Crystal, Symmetry, System, experiment, Functional, Remark, Result
Ba2SrTi3O9, Cmmm, at 5 GPa, -, DFT-r2SCAN, -, volume 12.2 Å³/atom
CsInSn₂O₆, #123, -, -, DFT-PBEsol, doubtful: it includes the strain energy of another functional's geometry, formation energy -1.38 eV/atom
delafossite-type CuTaN₂, -, -, "volume = 12.38 Å³/atom (293 K, diffraction)", DFT-PBEsol, -, volume 12.3 Å³/atom
Rb₃ScCl₆, #225, -, -, DFT-PBEsol, doubtful, electron effective mass 2.20 m_e
ScAlO₃, #194, -, -, MACE-MPA-0+D3(BJ) (machine-learned potential), -, formation energy -3.50 eV/atom
CaSnO₃, #221, on the lattice of CaTiO3, -, DFT-PBE, doubtful, hole mass (harmonic mean over directions) 0.964 m_e
CuNiO₄, -, 2D sheet, -, DFT-PBEsol, -, work function 7.50 eV
MnFe₇B₄, #35, +1.2% biaxial strain in the (001) plane, -, DFT-PBEsol, -, lattice constant a 4.183 Å; lattice constant b 7.168 Å; lattice constant c 6.995 Å; density 7.744 g/cm³; mean distance to the nearest neighbour 2.125 Å; shortest distance from Mn to its first shell of neighbours 2.158 Å
KMn₂F₇, #65, -, -, PBE+U, -, largest spin moment on one atom 3.850 μB
PtNiAl₂, #31, -3% biaxial strain in the (100) plane, -, DFT-PBEsol, -, longest distance from Pt to its first shell of neighbours 2.704 Å; strain normal to the (100) plane 2.591 %
wurtzite ZnS, #186, +1.2% biaxial strain in the (0001) plane, unstrained ZnS (phase not stated): static permittivity = 8.7, DFT-PBE, -, static dielectric constant 9.5
Cs2SnBr4Cl2, I4/mmm, -, -, AM05, -, bulk modulus 8 GPa
Ba₂PbGeO₆, #123, -, -, DFT-PBEsol, -, density of states within about 0.2 eV of the Fermi level 0.312 states/eV per atom
Hf₂TiVO₈, #10, -, -, SevenNet-0 (machine-learned potential), -, volume 11.6 Å³/atom
CaZrPd₄P₄, #12, -, -, DFT-PBE, -, density of states within about 0.2 eV of the Fermi level 0.345 states/eV per atom
NiAl, #166, -, "NiAl (B2, Pm-3m): density = 5.9 g/cm³ (approximate)", DFT-PBE, -, density 5.643 g/cm³; mean distance to the nearest neighbour 2.508 Å; lattice constant a 2.732 Å; lattice constant c 11.70 Å; shortest distance from Ni to another atom 2.508 Å